First-principles data

- tetragonal Cs2SbH (I4mm): the RPA on the volume (on r²SCAN's orbitals) V_0 (RPA) 46.14 A^3/atom
- monoclinic NaBaBO3 (C2/m): the RPA on the volume (on PBEsol's orbitals) V_0 (RPA) 13.52 A^3/atom; vs measured: volume 13.51 Å³/atom (diffraction)
- MgReN3 (Cc): the RPA on the volume (on r²SCAN's orbitals) V_0 (RPA) 16.83 A^3/atom
- triclinic B28C3 (P1): the RPA on the volume (on r²SCAN's orbitals) V_0 (RPA) 7.22 A^3/atom